With PBEsol+SOC, we obtain for CrAl (Fd-3m) a computed VBM–CBM gap of 0.46 eV.
Calculations on Al3In2N2Sb3 (Cm) with HSE06 yield a computed VBM–CBM gap of 0.00 eV.
With r²SCAN, we obtain for ordered PbHf0.6Ti0.4O3 (R3m) a computed VBM–CBM gap of 2.98 eV.
Calculations on CaIn2SiO6 (Cc) (-3.6% biaxial strain in the (001) plane) with HSE06 yield a computed VBM–CBM gap of 3.96 eV.
Calculations on InMgSb (R3m) (ε_biax = -3.6% in the (0001) plane) with PBEsol yield a computed VBM–CBM gap of 0.00 eV.
With r²SCAN, we obtain for IrPt2AgO6 (R3) (remark: doubtful: the gap is so narrow that the bands may be crossed or inverted) a computed VBM–CBM gap of 0.09 eV.
With PBEsol, we obtain for NbMo2SiN2 (P4mm) a computed VBM–CBM gap of 0.00 eV.
Calculations on ordered Au4AgIn0.5Ga0.5 (C2/m) (C2/m-type ordering) with HSE06 yield a computed VBM–CBM gap of 0.00 eV.
Calculations on GaAlPSb (P2/m) with LDA yield a computed VBM–CBM gap of 0.00 eV.
Experiment gives unstrained TlCl (CsCl structure, Pm-3m) a band gap of 3.25 eV (4.2 K, indirect, X6+ to R6-). With GW (G0W0 from r²SCAN), we obtain for rock-salt TlCl (Fm-3m) (-1% biaxial strain in the (110) plane) a computed VBM–CBM gap of 3.64 eV.
With N12, we obtain for TlNbF8 (Amm2) (lattice fixed to that of ScNbF8) a computed VBM–CBM gap of 2.56 eV.
With PBEsol+DMFT, we obtain for ordered CrTa0.5Nb0.5C2 (P2/m) a computed VBM–CBM gap of 0.00 eV.
With B3PW91, we obtain for ordered CdGe0.5Si0.5N2 (I-42m) a computed VBM–CBM gap of 1.99 eV.
With M06-SX, we obtain for Sn2Cr3Se8 (C2/m) a computed VBM–CBM gap of 0.00 eV.
With BEEF-vdW, we obtain for NbTiCo10 (R-3) (remark: doubtful) a computed VBM–CBM gap of 0.00 eV.
With HSE06, we obtain for Ba2TlNbO6 (I4/m) a computed VBM–CBM gap of 3.64 eV.
As measured, unstrained Ca3WO6 (P21/c) has a band gap of 3.6 eV (powder, diffuse reflectance). Calculations on Ca3WO6 (P21/c) (-1.2% uniaxial strain along [100]) with HSE06 yield a computed VBM–CBM gap of 4.67 eV.
Calculations on NaAgGa2Te4 (I-42m) with HSE06 yield a computed VBM–CBM gap of 0.89 eV.
Calculations on VSe2 (R3m) (at 0.5 GPa) with HSE06+D3(BJ) yield a computed VBM–CBM gap of 0.57 eV.
With PBEsol, we obtain for Sr2TeSeV4O16 (C2/m) (at 3 GPa) a computed VBM–CBM gap of 1.44 eV.
Calculations on C10H8BrNO2S (P-1) with rVV10 yield a computed VBM–CBM gap of 3.36 eV.
With rMS-RPBEl, we obtain for Pt3SSe3Te2 (Cm) (-1% biaxial strain in the (001) plane) a computed VBM–CBM gap of 0.00 eV.
Calculations on Sr2CdO2I2 (C2/m) (lattice fixed to that of Sr2ZnO2I2) with LDA yield a computed VBM–CBM gap of 2.96 eV.
With HSE06, we obtain for Y2Al3Si2 (C2/m) (ε_biax = -2.4% in the (100) plane) a computed VBM–CBM gap of 0.00 eV.
With PBEsol+DMFT, we obtain for RuPd2Au6 (Immm) a computed VBM–CBM gap of 0.00 eV.
Calculations on Si8Ge3C3Sn2 (Pm) (at 4.5 GPa) with WC yield a computed VBM–CBM gap of 0.00 eV.
When unstrained InSe (γ, R3m) is measured, the band gap is 1.25 eV (single crystal, 298 K, PL peak energy, exfoliated multilayer flake about 20 nm thick, photoluminescence). Calculations on gamma-InSe (R3m) (ε_biax = +2.4% in the (10-10) plane) with HSE06+D3 yield a computed VBM–CBM gap of 1.23 eV.
Experimentally, unstrained Cu3AsS4 (Pmn21) has a band gap of 1.24 eV. Calculations on Cu3AsS4 (P-43m) (ε_biax = +2% in the (111) plane) with BEEF-vdW yield a computed VBM–CBM gap of 0.00 eV.
With HSE06+D3, we obtain for PF3 (Ama2) (at 2 GPa) a computed VBM–CBM gap of 7.33 eV.
With PBEsol, we obtain for Sr2BO3Br (P321) a computed VBM–CBM gap of 2.54 eV.
With LDA, we obtain for Sc2BC2 (I4/mmm) a computed VBM–CBM gap of 0.00 eV.
Calculations on HgZnO2 (R-3m) (-1.6% biaxial strain in the (10-10) plane) with HSE06 (remark: doubtful: a label or description may not fit the structure that was computed) yield a computed VBM–CBM gap of 2.45 eV.